{"formula": "B2 HfPt", "sg": "Pm-3m", "measured": "volume 16.85 Å³/atom (diffraction)", "xc": "MACE-MPA-0 (machine-learned potential)", "volume per atom [A^3/atom]": 18.5}
{"formula": "PtZr", "sg": "Pm-3m", "xc": "EAM (force field)", "B0 [GPa]": 151}